First-principles data

* NaRb2TlF6 [R-3], -2.25% biaxial strain in the (0001) plane, other dimensions held: TM computed bandgap energy 3.96 eV
* Si2N2O [Cmc21], -1.6% biaxial strain in the (100) plane: r²SCAN+D3(BJ)-ATM computed bandgap energy 5.86 eV
* tetragonal BaWSe4 [I4_1/amd, no. 141], ε_biax = +1% in the (001) plane: DD-RSH-CAM computed bandgap energy 2.29 eV
* rhombohedral HfMo2Si2C5 [R3m, no. 160]: r²SCAN ΔEf 0.15 eV atom⁻¹
* hexagonal FrScS2 [P6_3/mmc, no. 194], lattice parameters set to FrScSe2 values: DD-PBE0 computed Eg (direct) 2.991 eV
* tetragonal Ga2AlBN4 [P-42m, no. 111]: GGA-PBEsol C13 167.4 GPa, C33 332.0 GPa, C44 188.2 GPa, Poisson's ratio (Hill) 0.242, empirically estimated Vickers hardness 21.25 GPa, polycrystalline longitudinal sound velocity 9.046 km s⁻¹
* orthorhombic La3PS2 [Immm, no. 71]: r²SCAN B0 81 GPa
* tetragonal Cd5OTe4 [I-4m2, no. 119]: SevenNet-l3i5 (machine-learned potential) (remark: without LO-TO splitting) maximum zone-center phonon frequency (no LO-TO splitting) 249 cm-1
* tetragonal NiAgBi4 [P4/mmm, no. 123]: r²SCAN+rVV10 DOS near EF (about ±0.2 eV) 0.378 states/eV per atom
* monoclinic B4N3P [Cm, no. 8], ε_biax = -1% in the (001) plane: evGW0@r²SCAN computed Eg (direct) 2.151 eV
* orthorhombic AsF3 [Pna2_1, no. 33], under 3 GPa: r²SCAN+D3(BJ) V/N 13.5 Å3/atom
* L21 TiCo2Al: WC DOS near EF (about ±0.2 eV) 0.465 states/eV per atom, average vF 3.123 10⁵ m/s, spin polarization near the Fermi level 63.67 %, largest local magnetic moment (spin contribution) 0.566 Bohr magnetons [experiment: ordered moment 0.35 μB (for Co)]
* BaMgAu2Ga [I-4m2]: r²SCAN ΔEf -0.64 eV atom⁻¹
* rhombohedral Mg2Zn3S3Te2 [R3m, no. 160], ε_[1-100] = -1%, uniaxial: r²SCAN energy difference ΔE with respect to the unstrained lattice 0.528 meV atom⁻¹, uniaxial normal stress (compression negative) -0.692 GPa
* cubic HgTe [F-43m, no. 216]: GGA-PBEsol V/N 34.5 Å3/atom [experiment: volume 34.01 Å³/atom (diffraction)]
* Cd3HgS4 [R3m]: r²SCAN+D3(BJ)-ATM computed Eg (direct) 0.898 eV
* orthorhombic TiMo5 [Cmmm, no. 65], lattice parameters set to VMo5 values: PBEsol+DMFT maximum long-time d-shell magnetic moment in the paramagnetic phase 0.024 Bohr magnetons, largest unscreened (instantaneous) d-shell local moment 1.746 Bohr magnetons, quasiparticle mass enhancement factor m*/mb 1.098
* orthorhombic InGa2AlSb4 [Amm2, no. 38]: r²SCAN electron band mass 0.04 mₑ
* orthorhombic TaNbFe [Imma, no. 74]: HISS V/N 15.4 Å3/atom
* rhombohedral InGaAs2 [R3m, no. 160]: HSE06 computed Eg (direct) 0.454 eV [experiment: Ga0.5In0.5As (alloy, F-43m): band gap 0.75 eV]
* orthorhombic ScInN2 [Pmmn, no. 59]: PET-OMAD-S (machine-learned potential) softest optical mode frequency at q = 0 (negative if unstable) 115.1 cm-1, average lattice thermal conductivity at 300 K 10.15 W/(m·K), average lattice thermal conductivity of the isotopically pure crystal at 300 K 10.16 W/(m·K)
* LaZrPd2 [P4/mmm]: GGA-PBEsol (remark: doubtful) average vF 3.585 10⁵ m/s
* orthorhombic Al3P2As [Imm2, no. 44], ε_biax = +1.5% in the (100) plane: GGA-PBEsol maximum distance from P to its first-shell neighbors 2.396 Å, (100) out-of-plane strain -0.908 %
* tetragonal SrPbWMoO8 [I-4, no. 82], lattice parameters set to BaSrWMoO8 values: DD-RSH-CAM+SOC computed Eg (direct) 6.086 eV